Computed values

When unstrained AlAs (F-43m) is measured, the volume is 22.67 Å³/atom (diffraction). At the GGA-PBE level, zinc blende AlAs (-2.4% uniaxial strain along [001]) shows a cell volume per atom of 23.3 Å^3/atom. According to r²SCAN, Mo₆InS₈ Chevrel phase (-0.75% biaxial strain in the (0001) plane) has a cell volume per atom of 18.4 Å^3/atom.